First-principles data

[r2SCAN+U] CaFeO4 in I41/amd: net magnetization = 0.00 μB per atom
[r2SCAN+rVV10] Tl2MgPdF6 in No. 139: volume per atom = 15.1 A^3/atom
[r2SCAN meta-GGA] TaV2CAs in No. 63: mass density = 9.58 g/cm^3, energy relative to competing phases = 110 meV per atom, E_coh = 6.10 eV/atom, DOS at EF = 0.55 per eV per atom
[r2SCAN meta-GGA] α-sodium metavanadate in No. 15: mass density = 2.92 g/cm^3, energy relative to competing phases = -63 meV per atom, E_coh = 5.36 eV/atom [measured: density 2.91 g/cm³ (α, monoclinic, single crystal, calculated from measured cell, X-ray density)]
[an optimally tuned hybrid with spin-orbit coupling] RbYW2O8 in No. 126: calculated bandgap energy = 7.10 eV
[HSE06 hybrid DFT] MnGaAlTe4 in I-4: redshift of the HSE06 gap Eg upon FM alignment of the moments = 0.50 eV, HSE06 energy gap of the FM spin configuration = 1.08 eV
[r2SCAN+rVV10] Ca(OH)2 in P-3m1, orbitals: Ca H O: exfoliation energy (E_exf) = 29.2 meV/Å², Ca s contribution to the monolayer valence band maximum = 0.0 %, Ca-d weight at the VBM (freestanding layer) = 0.0 %, H s contribution to the monolayer valence band maximum = 0.0 %, O s contribution to the monolayer valence band maximum = 0.0 %, monolayer VBM O(p) fraction = 99 %
[r2SCAN meta-GGA] Ba2TiO4 (barium orthotitanate) in No. 12: net magnetization = 0.00 μB per atom
[GGA-PBE] CeFe5P3 in No. 63: mass density = 7.14 g/cm^3, E_coh = 5.08 eV/atom, DOS at EF = 0.86 per eV per atom
[r2SCAN meta-GGA] Zr5FeSb3 in No. 193: net magnetization = 0.00 μB per atom
[r2SCAN+U+rVV10] CsFeO2 in Fd-3m: maximum on-site magnetic moment = 3.63 Bohr magnetons, magnetic polarization J = 0.00 T, lowest energy among non-FM spin configurations, referenced to FM = -411 meV per magnetic atom [measured: CsFeO2 (Pbca): ordered moment 3.9 μB (for Fe, neutron powder diffraction)]
[r2SCANh] TlSH in No. 63: calculated Eg^dir = 1.91 eV, calculated SOC-corrected band gap = 1.24 eV, mass density = 5.88 g/cm^3, energy relative to competing phases = 17 meV per atom
[r2SCAN meta-GGA] ScCo4P2 in No. 136: net magnetization = 0.00 μB per atom
[r2SCAN+U] CsNiO2 in No. 15: calculated Eg^dir = 1.65 eV
[GGA-PBE] Be5B7 in P-43m: mass density = 2.41 g/cm^3, energy relative to competing phases = -2 meV per atom, E_coh = 5.22 eV/atom, DOS at EF = 0.09 per eV per atom
[r2SCAN meta-GGA] Cr3GeN in No. 127, without spin polarization: mass density = 7.40 g/cm^3, E_coh = 3.86 eV/atom, DOS at EF = 1.046 per eV per atom
[DD-RSH-CAM with spin-orbit coupling] Cs2KP in Pmmn: calculated bandgap energy = 1.29 eV
[r2SCAN meta-GGA] Tb2AuCd in No. 123 (remark: 4f moments left out): net magnetization = 0.00 μB per atom
[GGA-PBE] BeMnSiO4 in No. 7: volume per atom = 11.3 A^3/atom
[HSE06, on r2SCAN's cells] LiAuCl2 in No. 166: HSE06 band gap volume deformation potential = 2.33 eV, HSE06 gap pressure coefficient ∂Eg/∂p = -107.8 meV per GPa
[r2SCAN meta-GGA] K6VBiTe3 in P63mc: volume per atom = 40.6 A^3/atom
[r2SCAN+rVV10] NaTaO2(OH)2 in Fdd2: net magnetization = 0.00 μB per atom
[GGA-PBE] CaBeF4 in Fmm2: net magnetization = 0.00 μB per atom
[r2SCAN+rVV10] HfF4 in I4/mmm: volume per atom = 12.9 A^3/atom [measured: HfF4 (C2/c): volume 11.89 Å³/atom (diffraction)]